First-principles data

According to MACE-MPA-0 (machine-learned potential), Zr4AgC2Bi (P-6m2, hexagonal) (remark: without LO-TO splitting) has a highest optical phonon frequency at Γ of 446 cm^-1.
At the MACE-MPA-0 (machine-learned potential) level, CuInSi2O6 (R3, rhombohedral) (remark: without LO-TO splitting) shows a highest optical phonon frequency at Γ of 725 cm^-1.
At the HSE06 level, Zr3TaIn2C2 (P3m1, trigonal) (remark: without LO-TO splitting) shows a highest optical phonon frequency at Γ of 613 cm^-1.
At the PBEsol level, Rb2Sn2SbBi (P3m1, trigonal) (remark: without LO-TO splitting) shows a highest optical phonon frequency at Γ of 167 cm^-1.
At the PBEsol level, Al2TaN3O (Immm, orthorhombic) (remark: without LO-TO splitting) shows a highest optical phonon frequency at Γ of 995 cm^-1.
According to SevenNet-0 (machine-learned potential), Pb4Si3 (R3m) (remark: without LO-TO splitting) has a highest optical phonon frequency at Γ of 421 cm^-1.
At the r2SCAN level, K3NbO8 (I-42m, tetragonal) (remark: without LO-TO splitting) shows a highest optical phonon frequency at Γ of 912 cm^-1. When it is measured, the highest zone-centre phonon is 840 cm⁻¹ (powder, room-temperature Raman).
At the PBEsol+D3(BJ) level, K3AlF6 (R-3) (remark: without LO-TO splitting) shows a highest optical phonon frequency at Γ of 588 cm^-1.
At the PET-OMAD-S (machine-learned potential) level, YSiGe (P6_3/mmc, hexagonal) (remark: without LO-TO splitting) shows a highest optical phonon frequency at Γ of 313 cm^-1.
According to LDA, V2Ga (Cmcm, orthorhombic) (remark: without LO-TO splitting) has a highest optical phonon frequency at Γ of 342 cm^-1.
According to PBEsol, PdAu6Ga (I4/mmm, tetragonal) (remark: without LO-TO splitting) has a highest optical phonon frequency at Γ of 172 cm^-1.
According to PET-OMat-S (machine-learned potential), Ti3Nb3Pt2 (Pmm2, orthorhombic) (remark: without LO-TO splitting) has a highest optical phonon frequency at Γ of 318 cm^-1.
At the MACE-MPA-0 (machine-learned potential) level, Sr2MgIn3 (Cm, monoclinic) (remark: without LO-TO splitting) shows a highest optical phonon frequency at Γ of 204 cm^-1.
According to PET-OMat-S (machine-learned potential), MnCr3Te4 (P-42m) (remark: without LO-TO splitting) has a highest optical phonon frequency at Γ of 214 cm^-1.
According to PET-OMat-S (machine-learned potential), Hf3AuN (Pm-3m, cubic) (remark: without LO-TO splitting) has a highest optical phonon frequency at Γ of 570 cm^-1.
According to EAM (force field), TiPtNi2Al4 (R3m, rhombohedral) (remark: without LO-TO splitting) has a highest optical phonon frequency at Γ of 286 cm^-1.
At the r2SCAN level, ScCo2TaO6 (R3, rhombohedral) (remark: doubtful: the cells may be in different spin or electronic states, so their differences needn't come from the stated change; without LO-TO splitting) shows a highest optical phonon frequency at Γ of 744 cm^-1.
According to MACE-MPA-0 (machine-learned potential), CaNi4Sb2 (R-3m) (remark: without LO-TO splitting) has a highest optical phonon frequency at Γ of 210 cm^-1.
According to SevenNet-l3i5 (machine-learned potential), SrY2Cl8 (P4/mmm, tetragonal) (remark: without LO-TO splitting) has a highest optical phonon frequency at Γ of 252 cm^-1.
At the MACE-MPA-0 (machine-learned potential) level, VWTi2C4 (R-3m, rhombohedral) (remark: without LO-TO splitting) shows a highest optical phonon frequency at Γ of 699 cm^-1.
At the r2SCAN level, Zr3Pt (Cmcm, orthorhombic) (remark: without LO-TO splitting) shows a highest optical phonon frequency at Γ of 213 cm^-1.
According to PBEsol, Nb2WVO8 (Cmmm, orthorhombic) (remark: not the ground state; doubtful; without LO-TO splitting) has a highest optical phonon frequency at Γ of 714 cm^-1.
According to PBEsol, CaPb3 (Pm-3m, cubic) ((001)-plane biaxial strain: -3%, cell clamped out of plane) (remark: without LO-TO splitting) has a highest optical phonon frequency at Γ of 172 cm^-1.
According to MACE-MPA-0 (machine-learned potential), Mg5Pd4Ni (P4/mmm) (remark: doubtful: it relaxed to a cell whose proportions differ from the given one's by over 8%; without LO-TO splitting) has a highest optical phonon frequency at Γ of 289 cm^-1.